Calculated properties

PBE+D3(BJ) run on WMoTe4 (Cm), ultrathin sheet, 1 monolayer finished: average nearest-neighbor distance = 2.721 angstrom, thickness t measured between outermost atomic centres = 3.640 angstrom, unit-cell edge length a = 3.508 angstrom, length of lattice vector b = 6.076 angstrom
AM05 run on Li2NbBiO6 (R-3), (11-20) surface, 10.5-Å-thick slab (remark: doubtful: it includes the strain energy of another functional's geometry) finished: specific surface energy = 0.89 J m-2
WC run on TiGeSi (Imm2), Al-for-Ge substitution (Al_Ge), 20% Al-doped finished: electronic density of states near the Fermi level (within about 0.4 eV) = 0.586 states/eV per atom
MACE-MPA-0+D3(BJ) (machine-learned potential) run on GaAl4P5 (Imm2), (100) surface, 5.8-Å-thick slab finished: specific surface energy = 1.08 J m-2
optB88-vdW run on Zr2Ir (I4/mcm), (101) surface, 4.3-Å-thick slab finished: workfunction = 3.23 eV
PBEsol run on ZrO2 (P42/nmc), Nb substituting for Zr, under -0.5% of biaxial strain in the (001) plane, 12.5% Nb finished: M_tot per cell = 1 μB
PET-OMat-S (machine-learned potential) run on RuCuAl4 (P4/nmm) (remark: without LO-TO splitting) finished: highest-frequency Γ mode without LO–TO splitting = 308 1/cm
PET-OMAD-S (machine-learned potential) run on Cs2GeCS (P-6m2), (11-20) surface, 5.3-Å-thick slab finished: specific surface energy = -0.36 J m-2
PBE run on Nb3CN2 (P-6m2) finished: bulk modulus K = 297 GPa
PBE run on wurtzite indium nitride, (10-10) surface, 9.3-Å-thick slab finished: average nearest-neighbor distance = 2.119 angstrom, film thickness t from the outermost nuclear positions = 7.268 angstrom, minimum nearest-neighbour distance = 2.063 angstrom
HSE06 run on lead telluride (P63/mmc), (010) surface, 7.7-Å-thick slab finished: calculated E_gap = 1.09 eV; vs measured: bulk PbTe (cubic, Fm-3m): band gap = 0.31 eV (298 K)
PBE run on WTiSe2Te2 (P-6m2) finished: electronic density of states near the Fermi level (within about 0.4 eV) = 0.494 states/eV per atom
LAK run on half-Heusler TiPtGe (F-43m), neutral Ge-on-Pt antisite, 24-atom cell finished: calculated energy gap between occupied and unoccupied states = 0.000 eV
r2SCAN run on LuThAl6 (P-6m2) finished: calculated density = 5.901 g/cm³, average nearest-neighbor distance = 2.825 angstrom, unit-cell edge length a = 6.363 angstrom, unit cell dimension c = 4.565 angstrom, mean interatomic distance between thorium and its 12 nearest neighbouring atoms = 3.152 angstrom, mean interatomic distance between lutetium and its 12 nearest neighbouring atoms = 3.135 angstrom
HSE03 run on 2H-molybdenum ditelluride (P63/mmc), ultrathin sheet, 1 monolayer finished: ionization potential (IP) = 5.10 eV; vs measured: MoTe2 (P63/mmc): ionisation energy = 4.9 eV ((0001) face, photoemission)
LDA run on body-centered cubic tantalum, (110) surface, 11.6-Å-thick slab finished: electronic density of states near the Fermi level (within about 0.2 eV) = 1.390 states/eV per atom
optB88-vdW run on Ge6Si (P1), Sb-for-Ge substitution (Sb_Ge) (site 1 of 12), 1 out of 24 (remark: doubtful: it includes the strain energy of another functional's geometry) finished: substitution energy = 0.61 eV
PBEsol run on CoNiCu (Imm2) finished: formation energy = 0.09 eV/atom
RPBE run on ZnTe (F-43m), (110) surface, 4.3 Å film finished: ionization potential (IP) = 5.17 eV; vs measured: ionisation energy = 5.76 eV ((110) face)
PBE+D3(BJ) run on Sn3S5Se (Cm) (remark: doubtful) finished: conduction-band effective mass = 0.36 m_e
r²SCAN+D4 run on cristobalite silica (P41212), (101) surface, 8.0-Å-thick slab finished: ionization potential (IP) = 9.02 eV; vs measured: SiO2 (amorphous): ionisation energy = 9.4 eV
LDA run on Heusler MnRh2Sn (Fm-3m), (110) surface, 8.8-Å-thick slab finished: net magnetization = 1.08 μB per atom
PBEsol run on Ag2CuAl (Cm), (010) surface, 7.4 Å film finished: workfunction = 4.39 eV
PBEsol run on HfWCN (P3m1), S-for-N substitution (S_N), 25% S-doped finished: electronic density of states near the Fermi level (within about 0.4 eV) = 0.348 states/eV per atom
PBEsol run on wurtzite boron phosphide, (11-20) surface, 4.8-Å-thick slab (remark: doubtful: the gap is so narrow that the bands may be crossed or inverted) finished: calculated E_g^dir = 0.656 eV; vs measured: BP (F-43m): smallest direct gap = 4.25 eV (film, photo- and electroreflectance)
PBE run on TiRuAgAl (F-43m), (110) surface, 6.6 Å film finished: specific surface energy = 1.50 J m-2
PBE run on rutile vanadium dioxide (P42/mnm) finished: net magnetization = 0.33 μB per atom
HSE06 run on CdAs (Pbca), (010) surface, 7.8-Å-thick slab finished: ionization potential (IP) = 4.92 eV
SevenNet-0 (machine-learned potential) run on thallium tetrafluoroaluminate (I4/mcm), neutral Tl vacancy defect (Vac_Tl), supercell size: 24 atoms, reference: pure elements finished: E_form = 2.04 eV
PBE run on Ga2AlAsSb2 (P3m1) (remark: doubtful) finished: C44 = 27.69 GPa, Poisson's ratio ν_H in the Hill approximation = 0.290, hardness (Vickers, empirical estimate) = 3.752 GPa, longitudinal wave speed c_L in a polycrystal = 4.184 km/s, polycrystalline transverse sound velocity = 2.276 km/s, Debye temperature from elastic wave velocities = 249.0 K
PBEsol run on half-Heusler HfPtGe (F-43m) finished: bulk modulus K = 164 GPa
r2SCAN run on B19 WIr, (001) surface, 14.6-Å-thick slab finished: workfunction = 5.14 eV